Computed values

Formula, Space group, Functional, Volume per atom [Å^3/atom], measured
Na₃Fe₅O₁₂, #142, r2SCAN+U, 11.4, -
In₂TeSe₅, #18, r2SCAN+rVV10, 30.4, -
CsZr3F13, R-3m, r2SCAN+rVV10, 17.1, -
MgMn₂Zn, #225, r²SCAN, 15.5, -
Ba₂(AsO₄)F, #12, r²SCAN, 16.6, -
kyanite (Al₂SiO₅), -, HSE, 9.2, "volume = 9.17 Å³/atom (298 K, diffraction)"
InGaS, #129, r2SCAN+rVV10, 21.6, -
Sc7HfO4N4, R-3m, r²SCAN, 11.2, -